Simulation summary

orthorhombic SrAl2Te4 (space group Cccm, no. 66), tin-for-aluminum substitution, 1 in 8
functional: r2SCAN
a-axis lattice constant: 6.866 Å
lattice constant b: 11.83 Å
lattice parameter c: 11.90 Å
average bond length at the dopant site (4 nearest neighbors): 2.906 Å
relative change in mean atomic volume: 1.391 %

tetragonal KNbO3
functional: PBEsol
a-axis lattice constant: 3.970 Å
lattice parameter c: 4.067 Å
density ρ: 4.665 g/cm³
mean distance to the closest neighbouring atom: 2.095 Å
average distance between Nb and its 6 nearest neighbours: 2.005 Å
experiment: a = 3.997 Å (tetragonal perovskite); KNbO3 (distorted perovskite, Amm2): density 4.62 g/cm³

triclinic Cd6HgTe7 (space group P1, no. 1)
functional: r2SCAN
a-axis lattice constant: 4.642 Å
lattice constant b: 8.033 Å
lattice parameter c: 13.91 Å

Ba4Ni (space group Fdd2)
functional: r2SCAN
a-axis lattice constant: 14.90 Å
lattice constant b: 15.26 Å
lattice parameter c: 9.139 Å

rhombohedral Pt5Cu3 (space group R-3m, no. 166), palladium-for-platinum substitution (site 2 of 3), 5% Pd
functional: r2SCAN
a-axis lattice constant: 5.442 Å
lattice parameter c: 13.14 Å
average bond length at the dopant site (12 nearest neighbors): 2.707 Å
relative change in mean atomic volume: -0.111 %

cubic YbPt3 (space group Pm-3m, no. 221)
functional: r2SCAN
remark: doubtful
a-axis lattice constant: 4.071 Å
mean distance to the closest neighbouring atom: 2.878 Å
average distance between Pt and its 12 nearest neighbours: 2.878 Å
experiment: a = 4.081 Å (diffraction)

trigonal HfZr2MoN4 (space group P3m1, no. 156), carbon-for-nitrogen substitution (next to 3 Hf and 3 Mo), 1 in 16
functional: r2SCAN
a-axis lattice constant: 3.091 Å
lattice parameter c: 11.04 Å
average bond length at the dopant site (6 nearest neighbors): 2.244 Å
relative change in mean atomic volume: 0.191 %

stannite Cu2CdSnSe4 (space group I-42m, no. 121), palladium-for-tin substitution, 1 in 4
functional: r2SCAN
a-axis lattice constant: 5.842 Å
lattice parameter c: 11.30 Å
average bond length at the dopant site (4 nearest neighbors): 2.456 Å
relative change in mean atomic volume: -1.848 %

rhombohedral CdCN2 (space group R-3m, no. 166), lead-for-cadmium substitution, 1 in 13
functional: r2SCAN
a-axis lattice constant: 3.577 Å
lattice parameter c: 14.60 Å
average bond length at the dopant site (6 nearest neighbors): 2.589 Å
relative change in mean atomic volume: 2.007 %

ZnO, tellurium-for-zinc substitution, 25% Te
functional: PBEsol
a-axis lattice constant: 3.195 Å
lattice parameter c: 5.912 Å
average bond length at the dopant site (4 nearest neighbors): 2.661 Å
relative change in mean atomic volume: 9.619 %

orthorhombic La2GaAl5 (space group Amm2, no. 38)
functional: r2SCAN
a-axis lattice constant: 4.551 Å
lattice constant b: 6.719 Å
lattice parameter c: 11.66 Å
density ρ: 4.493 g/cm³
mean distance to the closest neighbouring atom: 2.857 Å
shortest nearest-neighbor distance: 2.727 Å

Fe2Si (space group P-3m1), Al substituting for Si, 1 in 12
functional: PBEsol
a-axis lattice constant: 3.890 Å
lattice parameter c: 4.780 Å
average bond length at the dopant site (8 nearest neighbors): 2.428 Å
relative change in mean atomic volume: 0.450 %

tetragonal Ba2CaNBi (space group P4/mmm, no. 123)
functional: r2SCAN
a-axis lattice constant: 5.566 Å
lattice parameter c: 4.976 Å
density ρ: 5.792 g/cm³
mean distance to the closest neighbouring atom: 2.855 Å
average distance between Ca and its 2 nearest neighbours: 2.488 Å

MoCu2Al6 (space group P-3m1)
functional: r2SCAN
a-axis lattice constant: 3.954 Å
lattice parameter c: 10.94 Å

trigonal Ga2AlN2As (space group P3m1, no. 156), cadmium-for-aluminum substitution (3-fold site), 1 in 6
functional: r2SCAN
a-axis lattice constant: 3.408 Å
lattice parameter c: 17.39 Å
average bond length at the dopant site (3 nearest neighbors): 2.331 Å
relative change in mean atomic volume: 1.784 %

trigonal ZrTa5Al2C4 (space group P-3m1, no. 164), titanium-for-tantalum substitution (site 3 of 3), 1 in 20
functional: r2SCAN
a-axis lattice constant: 3.126 Å
lattice parameter c: 19.17 Å
average bond length at the dopant site (6 nearest neighbors): 2.213 Å
relative change in mean atomic volume: -0.232 %

orthorhombic Hf6Zr2CN7 (space group Pmmm, no. 47), boron-for-nitrogen substitution (site 5 of 5), 1 in 14
functional: r2SCAN
a-axis lattice constant: 4.571 Å
lattice constant b: 4.575 Å
lattice parameter c: 9.160 Å
average bond length at the dopant site (6 nearest neighbors): 2.270 Å
relative change in mean atomic volume: 1.250 %

Al3PAsSb (space group P1), Zn substituting for Al (site 6 of 6), 1 in 24
functional: r2SCAN
a-axis lattice constant: 4.042 Å
lattice constant b: 7.119 Å
lattice parameter c: 10.83 Å
average bond length at the dopant site (4 nearest neighbors): 2.519 Å
relative change in mean atomic volume: -0.395 %

tetragonal LaYMn4Si4 (space group P4/mmm, no. 123)
functional: r2SCAN
remark: doubtful: the run may have ended in a false, metastable or unconverged electronic or spin state
a-axis lattice constant: 3.935 Å
lattice parameter c: 10.74 Å

trigonal YSc2 (space group P-3m1, no. 164)
functional: r2SCAN
a-axis lattice constant: 3.405 Å
lattice parameter c: 8.233 Å

Cu2Cr3TaS8 (space group P2/m), Ti substituting for Cr (site 2 of 2), 1 in 6
functional: PBEsol
remark: not the ground state
a-axis lattice constant: 5.742 Å
lattice constant b: 6.734 Å
lattice parameter c: 5.810 Å
average bond length at the dopant site (6 nearest neighbors): 2.438 Å
relative change in mean atomic volume: -0.293 %

CrAlF6 (space group P-31c), In substituting for Al, 1 in 6
functional: r2SCAN
a-axis lattice constant: 4.775 Å
lattice parameter c: 8.826 Å
average bond length at the dopant site (6 nearest neighbors): 2.048 Å
relative change in mean atomic volume: 3.261 %

triclinic Ti2Sn3S4Se6 (space group P1, no. 1), gallium-for-tin substitution (next to 2 S and 4 Se), 1 in 6
functional: rVV10
a-axis lattice constant: 3.686 Å
lattice constant b: 8.912 Å
lattice parameter c: 11.50 Å
average bond length at the dopant site (6 nearest neighbors): 2.673 Å
relative change in mean atomic volume: -1.624 %

cubic Co3IrAl4 (space group Im-3m, no. 229)
functional: PBEsol
a-axis lattice constant: 5.755 Å
density ρ: 8.310 g/cm³
mean distance to the closest neighbouring atom: 2.492 Å
average distance between Ir and its 8 nearest neighbours: 2.492 Å

monoclinic Si5Ge4Sn (space group C2, no. 5), antimony-for-tin substitution, 25% Sb
functional: r2SCAN
remark: doubtful: the k-mesh, or the interpolation on it, may be too coarse
a-axis lattice constant: 12.55 Å
lattice constant b: 5.632 Å
lattice parameter c: 8.922 Å

lithium niobate-type MgTiO3, chromium-for-titanium substitution, 1 in 8
functional: r2SCAN
a-axis lattice constant: 5.060 Å
lattice parameter c: 13.69 Å
average bond length at the dopant site (3 nearest neighbors): 1.832 Å
relative change in mean atomic volume: -0.711 %

triclinic Ta3Nb2TiC6 (space group P1, no. 1)
functional: r2SCAN
a-axis lattice constant: 3.147 Å
lattice constant b: 5.447 Å
lattice parameter c: 8.323 Å

orthorhombic ZrNbSi (space group Pnma, no. 62)
functional: r2SCAN
a-axis lattice constant: 7.002 Å
lattice constant b: 3.640 Å
lattice parameter c: 8.494 Å
density ρ: 6.512 g/cm³
mean distance to the closest neighbouring atom: 2.668 Å
shortest nearest-neighbor distance: 2.613 Å

A15 W
functional: PBEsol
a-axis lattice constant: 5.033 Å
experiment: a = 5.051 Å (β, complex cubic, 291 K)

pyrite-type ZnO2, magnesium-for-zinc substitution, 6.25% Mg
functional: HSE06
a-axis lattice constant: 4.882 Å
average bond length at the dopant site (6 nearest neighbors): 2.088 Å
relative change in mean atomic volume: -0.186 %

Ti2CrRh2CoAl2 (space group P-4m2), Pt substituting for Rh (site 1 of 2), 1 in 8
functional: r2SCAN
a-axis lattice constant: 4.254 Å
lattice parameter c: 6.092 Å
average bond length at the dopant site (8 nearest neighbors): 2.671 Å
relative change in mean atomic volume: 0.172 %

trigonal K2MgCoH6 (space group P-3m1, no. 164)
functional: r2SCAN
a-axis lattice constant: 5.769 Å
lattice parameter c: 4.819 Å
density ρ: 2.002 g/cm³
mean distance to the closest neighbouring atom: 1.868 Å
shortest nearest-neighbor distance: 1.609 Å